DFT results

1. tetragonal Cu2FeWSb2 (P4mm), +3% uniaxial strain along [110]: PBEsol max. atomic spin moment m_s 1.871 Bohr magnetons, E_strain 8.249 meV atom⁻¹, uniaxial stress (+ tensile, − compressive) 5.360 GPa
2. antifluorite Rb2Se (Fm-3m), +1.6% biaxial strain in the (110) plane: PBE+D3(BJ) E_strain 1.668 meV atom⁻¹, mean biaxial stress (tension positive) 0.383 GPa
3. orthorhombic ordered Sn0.5Ge0.125Si0.375 (Pmm2), +1.2% biaxial strain in the (010) plane: PET-OMat-S (machine-learned potential) volume per atom 28.8 Å^3/atom
4. trigonal ordered Sc0.5In0.5N (P3m1): PBE incompressibility 130 GPa
5. cubic PtMn3 (Pm-3m): PBEsol (remark: not the ground state) net magnetization 0.40 Bohr magnetons per atom
6. tetragonal Bi2Te (P4/nmm): LDA density of states N(E) averaged over approximately E_F ± 0.2 eV 0.606 states/eV per atom
7. PtSSe, sheet, +1.2% biaxial strain in its plane: LDA (remark: doubtful) E_vac − E_VBM 6.24 eV
8. orthorhombic AuPd2 (Immm), +2.25% shear strain between [100] and [010]: PBEsol density of states N(E) averaged over approximately E_F ± 0.2 eV 1.322 states/eV per atom, E_strain 1.934 meV atom⁻¹, shearing stress 1.795 GPa
9. tetragonal InYN2 (P4/mmm): PBE (remark: without LO-TO splitting) top zone-centre optical mode 445 cm-1
10. rhombohedral ordered Ta0.25Nb0.75C (R-3m): MACE-MPA-0 (machine-learned potential) volume per atom 11.4 Å^3/atom
11. zinc-blende ZnS (F-43m): MACE-MPA-0 (machine-learned potential) volume per atom 20.2 Å^3/atom [observed: volume 19.84 Å³/atom (diffraction)]
12. Ga2SeTe2 (R-3m): LDA (remark: doubtful: it includes the strain energy of another functional's geometry) heat of formation -0.22 eV/atom
13. wurtz-stannite SnCdLi2S4, +2.4% biaxial strain in the (001) plane: LDA CBM effective mass 0.24 mₑ
14. hexagonal PbLi2Si (P6_3/mmc): PW91 volume per atom 22.9 Å^3/atom
15. orthorhombic ordered Cd0.8Zn0.2Te (Imm2), -2% biaxial strain in the (001) plane: HSE06@PBE theoretical electronic band gap 1.42 eV [observed: unstrained Cd0.8Zn0.2Te (alloy, F-43m): band gap 1.57 eV (300 K, optical transmission cut-on)]
16. inverse spinel Fe3O4, -1.2% uniaxial strain along [111]: PBE (remark: not the ground state; doubtful: the cells may be in different spin or electronic states, so their differences needn't come from the stated change) lattice constant a 8.429 Å, density 5.135 g/cc, avg. NN distance r_NN 1.958 Å, shortest bond length from Fe to its first coordination sphere 1.907 Å, distance from iron to the furthest atom in its first coordination sphere 2.089 Å, avg. transverse strain ε_T -0.948 % [observed: unstrained Fe3O4 (cubic, Fd-3m): density 5180 kg/m³ (293 K); unstrained Fe3O4 (spinel, Fd-3m): a = 8.396 Å (coexisting with wustite, quenched from 1000 C)]
17. rhombohedral ordered Cs2Sn0.5Ge0.5Br6 (R-3m): PBEsol lattice constant a 7.599 Å, c lattice constant 37.12 Å, density 4.513 g/cc, avg. NN distance r_NN 2.831 Å, shortest bond length from Ge to its first coordination sphere 2.496 Å, distance from germanium to the furthest atom in its first coordination sphere 2.496 Å
18. orthorhombic Ge2N2O (Cmc2_1), -1.5% uniaxial strain along [001], other dimensions held: r2SCAN avg. NN distance r_NN 1.783 Å, shortest bond length from N to its first coordination sphere 1.816 Å, distance from nitrogen to the furthest atom in its first coordination sphere 1.831 Å
19. NbCoS4, 2D form, +1.5% uniaxial strain along a shortest lattice vector: PBE E_strain 1.779 meV atom⁻¹, uniaxial stress (tension positive) 1.391 N/m
20. zincblende BiIn: PET-OMat-S (machine-learned potential) Voigt–Reuss–Hill shear modulus 9.41 GPa, Hill-averaged Young's modulus 25.53 GPa, energy relative to the P4/nmm phase 11.50 meV atom⁻¹, Poisson's ratio from the Hill-averaged bulk and shear moduli 0.356, longitudinal wave velocity of the polycrystalline aggregate 2.518 km/s, polycrystalline transverse sound velocity 1.189 km/s
21. FeS, 2D form, on the lattice of FeSe: PBEsol (remark: doubtful) workfunction 4.94 eV
22. tetragonal HgZn2SeTe2 (I-4m2): TASK m_h* (harmonic average over directions) 0.221 mₑ
23. orthorhombic ZnMg2O3 (Immm): RPBE+D3 (remark: doubtful: it includes the strain energy of another functional's geometry) heat of formation -2.21 eV/atom
24. rocksalt LiCl (Fm-3m): PBE0 theoretical electronic band gap 8.72 eV [observed: band gap 9.33 eV]